Cd4SiSe6 (Cc, monoclinic) was studied in r2SCAN+rVV10, where its volume equals 26 Å³/atom. As measured, it has a volume of 25.83 Å³/atom (diffraction).
GaAu14Cu (Amm2, orthorhombic) was studied in r2SCAN, where its volume equals 17 Å³/atom.